DFT results

We ran SevenNet-0 (machine-learned potential) on CdSn3Se2Te2 in R3m and found that its volume is 29.2 Å³ per atom.
When rhombohedral Pb₃Cd₂Se₅ in R3̄m, rhombohedral is calculated with SevenNet-0 (machine-learned potential), the volume is 27.4 Å³ per atom.
We ran r2SCAN+D3(BJ) on monoclinic TaTi₂S₂Se₄ in Cm, monoclinic (-1.5% biaxial strain parallel to (001)) and found that its volume is 20.6 Å³ per atom.
We ran r2SCAN+D3(BJ) on tetragonal NOClF₄ in I4cm, tetragonal (under 1 GPa) and found that its volume is 13.2 Å³ per atom.
When tetragonal MgAu₂SiSe₄ in I4̄2m, tetragonal is calculated with PET-OMAD-S (machine-learned potential), the volume is 24.3 Å³ per atom.
We ran r2SCAN-L on hexagonal Al₄SiC₄ and found that its volume is 11.1 Å³ per atom. When it is measured, the volume is 11.20 Å³/atom (298 K, diffraction).
We ran PET-MAD-S 1.6+D3(BJ) (machine-learned potential) on orthorhombic POI₃ in Pmn2₁, orthorhombic (under uniaxial strain of +0.5% in the [001] direction) and found that its volume is 36.9 Å³ per atom.
When tetragonal ordered Mg₀.₂Zn₀.₈Se in I4/mmm, tetragonal is calculated with r2SCAN, the volume is 19.1 Å³ per atom.
When CaAg2GeS4 in I-42m (-0.5% uniaxial strain along [001]) is calculated with PBEsol, the volume is 20.7 Å³ per atom.
When Zr2VAl3 in R-3m (no spin) is calculated with PBEsol, the volume is 17.3 Å³ per atom.
We ran PBEsol on orthorhombic lanthanum lutetium oxide (-2.4% biaxial strain parallel to (100)) and found that its volume is 14.0 Å³ per atom.
We ran LDA on monoclinic C₁₄H₈S₂ in P2₁/c, monoclinic and found that its volume is 10.0 Å³ per atom. In the lab, C14H8S2 (P21/c) shows a volume of 11.53 Å³/atom (293 K, diffraction).
When Ni3Pt5Si4 in I-42m (I-42m order with 75% unlike pairs) is calculated with PET-OMat-S (machine-learned potential), the volume is 14.6 Å³ per atom.
When V3Fe4Ga in Pmmm is calculated with MACE-MPA-0 (machine-learned potential), the volume is 11.9 Å³ per atom.
When rhombohedral Zr₃PO in R3̄, rhombohedral is calculated with PBEsol, the volume is 16.9 Å³ per atom.
When Ba2AlGaSn2H2 in P3m1 (+2.25% uniaxial strain along [0001]) is calculated with PBEsol, the volume is 23.7 Å³ per atom.